DFT results

GGA-PBE run on ordered Sc₀.₅Al₀.₅N (P4/mmm) finished: calculated direct gap E_g,dir = 0.719 eV
DFT-LDA run on SnNbS₂Se₂ (P2/m), (100)-plane biaxial strain: -2.4%, cell clamped out of plane (remark: doubtful) finished: strain energy = 11.28 meV per atom
HSE06@PBE run on hafnium silicate (I4₁md) finished: calculated direct gap E_g,dir = 5.046 eV
r²SCAN run on CGeSi₁₄ (P4̄m2) (remark: doubtful) finished: hole effective mass m_h* harmonically averaged over directions = 0.228 m_e
PET-OMat-S (machine-learned potential) run on IrCuAl4 (Cmmm) finished: E_f = -0.4 eV per atom
DFT-LDA run on Mn2P2O7 (P21/c) (remark: not the ground state) finished: smallest separation between any manganese atom and another atom = 2.070 Å
WC run on ScInN2 (C2) (remark: doubtful: it includes the strain energy of another functional's geometry) finished: E_f = -0.9 eV per atom
GGA-PBEsol run on ordered Mg₀.₂₅Cd₀.₇₅Te (Cc) finished: E_f = -0.5 eV per atom
DFT-LDA run on fcc iridium (Fm3̄m), (111) in-plane biaxial strain of +1.5% finished: atomic volume = 14 Å³/atom; vs lab value: unstrained Ir (Fm-3m): volume 14.15 Å³/atom (diffraction)
r2SCAN+rVV10 run on CuFeO₄ (Amm2) finished: electronic density of states near the Fermi level (within about 0.2 eV) = 0.515 states/eV per atom, near-E_F spin polarization = 1.17 %, maximum site-projected spin moment = 1.822 μB
PET-OMat-S (machine-learned potential) run on Cu₆NiPt (P4/mmm), (001) in-plane biaxial strain of +3% finished: strain energy = 6.696 meV per atom, mean in-plane normal stress in the tension-positive convention = 2.617 GPa
PBE+D3 run on CdHgSe2 (P3m1), -1.5% biaxial strain in the (11-20) plane finished: strain energy = 2.045 meV per atom, mean in-plane normal stress in the tension-positive convention = -0.729 GPa